First-principles data

Task: estimate the DD-r²SCANH with spin-orbit coupling result for tetragonal HfZr2O6 (hafnium zirconium oxide) (P42/nmc, #137).
Answer: calculated VBM–CBM gap 6.57 eV

Task: estimate the r2SCAN meta-GGA result for hexagonal CsNaAg2Te2 (cesium sodium silver telluride) (P-6m2, #187).
Answer: ion-clamped dielectric constant (r²SCAN) 7.11

Measurements on MnO2 (P42/mnm) find an ordered moment of 2.34 μB (for Mn).
Q: What does r2SCAN meta-GGA give for gamma-manganese dioxide (C2/m, #12)?
A: The maximum magnetic moment on an individual atom is 2.47 μ_B, the μ_0M is 0.40 T and the energy advantage of parallel spin alignment over the best alternative arrangement is -50 meV per magnetic atom.

Q: What does r2SCAN meta-GGA give for hexagonal ThPtGe (thorium platinum germanide) (P-62m, #189)?
A: The volume is 21.7 Å3/atom.